BaCd2S3 [Cmmm] by PET-MAD-S 1.6 (machine-learned potential) -> volume per atom 27.8 Å^3/atom
ordered CdS0.6Se0.4 [R3m], -0.75% strain applied along the [0001] axis by PBE+D4 -> volume per atom 26.7 Å^3/atom
ordered TiSi0.5Ge0.5 [P-6m2] by GGA-PBEsol -> volume per atom 16.9 Å^3/atom
YC6 [Pm-3m] by GGA-PBEsol -> volume per atom 8.9 Å^3/atom
Ti3CN2 [P21/m] by GGA-PBE -> volume per atom 9.8 Å^3/atom
Sc2InN3 [P-3m1], (10-10) in-plane biaxial strain of +1% by r²SCAN -> volume per atom 12.0 Å^3/atom
ordered Mg0.5Zn0.5O [P3m1] by GGA-PBEsol -> volume per atom 11.9 Å^3/atom
AlB3N4 [Pmm2], under an applied pressure of 3 GPa by PBE+D3(BJ) -> volume per atom 9.2 Å^3/atom
LaFe2AsN [Cmcm], (100) in-plane biaxial strain of +2% by GGA-PBEsol -> volume per atom 14.3 Å^3/atom
NaCl-type tin monoselenide by CHGNet 0.3.0 (machine-learned potential) -> volume per atom 27.8 Å^3/atom; vs experiment: volume = 27.27 Å³/atom (diffraction)
NiAs-type chromium antimonide [P6_3/mmc] by MACE-MPA-0 (machine-learned potential) -> volume per atom 21.2 Å^3/atom; vs experiment: volume = 19.88 Å³/atom (diffraction)
rhombohedral antimony by SevenNet-0 (machine-learned potential) -> volume per atom 32.1 Å^3/atom; vs experiment: volume = 29.96 Å³/atom (4 K, diffraction)
HgZnSSe [P3m1] by GGA-PBE -> volume per atom 25.2 Å^3/atom
NbTiCN [P3m1] by GGA-PBEsol -> volume per atom 10.6 Å^3/atom
Ba2OS [R-3m], (0001) in-plane biaxial strain of -1% by PET-OMat-S (machine-learned potential) -> volume per atom 27.0 Å^3/atom
ordered Sr0.5Ba0.5ZrO3 [P4/mmm] by PET-OMat-S (machine-learned potential) -> volume per atom 14.9 Å^3/atom